Simulation summary

At the GW (G₀W₀@PBEsol) level, sphalerite ZnTe shows a calculated minimum direct energy gap of 2.223 eV. In the lab, it shows a band gap of 2.26 eV (bulk).
According to PBE0@PBE, WMoSe4 (space group P-6m2) (-0.75% uniaxial deformation along [0001]) has a calculated minimum direct energy gap of 2.634 eV. In experiments on unstrained WMoSe4 (alloy, P63/mmc), the smallest direct gap is 1.56 eV (optical absorption at room temperature).
According to HSE06@PBE, InGaO3 (space group R3c) (+1.5% biaxial strain in the (0001) plane) has a calculated minimum direct energy gap of 3.169 eV. In experiments on unstrained InGaO3 (β-Ga2O3 type, C2/m), the band gap is 3.3 eV (approximate).
At the GW (G₀W₀@PBEsol) level, GaAlN2 (space group P3m1) (on the lattice of InAlN2) shows a calculated minimum direct energy gap of 2.760 eV.
According to B3LYP, SnZnO2 (space group C2/m) has a calculated minimum direct energy gap of 2.397 eV.
According to PBE0@PBE, HfSnO4 (space group Cmmm) has a calculated minimum direct energy gap of 4.918 eV.
At the DFT-PBEsol level, Na3PS4 (space group P-421c) shows a calculated minimum direct energy gap of 2.062 eV. Experiment gives Na3PS4 (P-421c) a band gap of 4.05 eV (powder, UV-vis diffuse reflectance).
According to HSE03, Cu2InGaO4 (space group P-6m2) has a calculated minimum direct energy gap of 2.426 eV.